Within HSE, Cu3AsS4 [Pmn21] is found to have a calculated largest energy gap near the Fermi level of 1.032 eV. In the lab, Cu3AsS4 (Pmn21) shows a band gap of 1.24 eV.

A neutral native zinc interstitial in ordered ZnSe0.8Te0.2 [#44] (simulation box of 30 atoms) was studied in HSE, where its calculated largest energy gap near the Fermi level equals 1.161 eV and its calculated energy of the lowest unoccupied state relative to the highest occupied state equals 0.801 eV.

P substituting for N (next to 1 In, 3 Sc and 2 Y) in Y2Sc3In3N8 [Cmm2] (1 in 16) was studied in DD-r2SCANH, where its calculated largest energy gap near the Fermi level equals 2.117 eV and its calculated energy of the lowest unoccupied state relative to the highest occupied state equals 2.117 eV.

Pb substituting for Al in BaAl2O4 [P6322] (8.33% Pb) was studied in HSE, where its calculated largest energy gap near the Fermi level equals 2.374 eV, its calculated energy of the lowest unoccupied state relative to the highest occupied state equals 1.550 eV, its net spin magnetization integrated over the cell equals 1 Bohr magnetons and its maximum local spin moment equals 0.194 Bohr magnetons. As measured, BaAl2O4 (P63) has an optical gap of 6.5 eV (roughly, at 10 K, by ultraviolet excitation spectroscopy, on a powder).

Within B3LYP, sodium hexafluorotitanate (Na2TiF6) [#162] is found to have a calculated largest energy gap near the Fermi level of 7.283 eV and a calculated energy of the lowest unoccupied state relative to the highest occupied state of 7.283 eV.

Within HSE, a neutral O vacancy (next to 1 V) in SrV2O5 [P21/m] (32-atom cell) is found to have a calculated largest energy gap near the Fermi level of 2.312 eV, a calculated energy of the lowest unoccupied state relative to the highest occupied state of 2.312 eV, a net spin magnetization integrated over the cell of 2 Bohr magnetons and a maximum local spin moment of 1.962 Bohr magnetons.

Within GGA-PBEsol, bismuth at the cadmium position (site 1 of 2) in ordered Cd0.25Hg0.375Zn0.375S [#81] (1 of 4 replaced) is found to have a calculated largest energy gap near the Fermi level of 0.793 eV and a calculated energy of the lowest unoccupied state relative to the highest occupied state of 0.000 eV.

Chlorine at the oxygen position (next to 1 Hf and 2 Sn) in ordered HfSn0.5Ge0.5O4 [#47] (1 of 24 replaced) was studied in BLYP, where its calculated largest energy gap near the Fermi level equals 1.759 eV and its calculated energy of the lowest unoccupied state relative to the highest occupied state equals 0.000 eV.

Within N12-SX, Li2VF6 [#136] (remark: doubtful) is found to have a calculated largest energy gap near the Fermi level of 3.445 eV.

Within r²SCAN, a neutral Hg vacancy in Cd2HgZnS4 [I-4] (32-atom cell) (remark: doubtful: the moment doesn't fit the electron count, so bands are partly filled on this k-mesh) is found to have a calculated largest energy gap near the Fermi level of 1.302 eV and a calculated energy of the lowest unoccupied state relative to the highest occupied state of 0.000 eV.

Sulfur at the oxygen position (site 1 of 4) in SrGa4O7 [#15] (1 of 14 replaced) was studied in DD-r2SCANH, where its calculated largest energy gap near the Fermi level equals 4.452 eV and its calculated energy of the lowest unoccupied state relative to the highest occupied state equals 4.452 eV.

Within HSE, Al4GaB7P12 [#8] (pair in the close arrangement) is found to have a calculated largest energy gap near the Fermi level of 0.987 eV and a calculated energy of the lowest unoccupied state relative to the highest occupied state of 0.987 eV.

Within HSEsol, a sheet of germanium phosphide (GeP) is found to have a calculated largest energy gap near the Fermi level of 1.921 eV and a calculated energy of the lowest unoccupied state relative to the highest occupied state of 1.921 eV.

Within LC-ωPBE, neutral antisite phosphorus on the antimony sublattice (site 2 of 2) in ordered InP0.5As0.25Sb0.25 [#8] (simulation box of 32 atoms) is found to have a calculated largest energy gap near the Fermi level of 4.746 eV and a calculated energy of the lowest unoccupied state relative to the highest occupied state of 4.746 eV.

Within optB88-vdW, I substituting for Te (site 1 of 2) in Cu2CdGeSTe3 [Cm] (1 in 12) is found to have a calculated largest energy gap near the Fermi level of 0.273 eV and a calculated energy of the lowest unoccupied state relative to the highest occupied state of 0.000 eV.

Bromine at the vanadium position (site 2 of 3) in Ba2V3O9 [#4] (1 of 6 replaced) was studied in HSE, where its calculated largest energy gap near the Fermi level equals 3.126 eV, its calculated energy of the lowest unoccupied state relative to the highest occupied state equals 3.126 eV, its net spin magnetization integrated over the cell equals 2 Bohr magnetons and its maximum local spin moment equals 0.821 Bohr magnetons.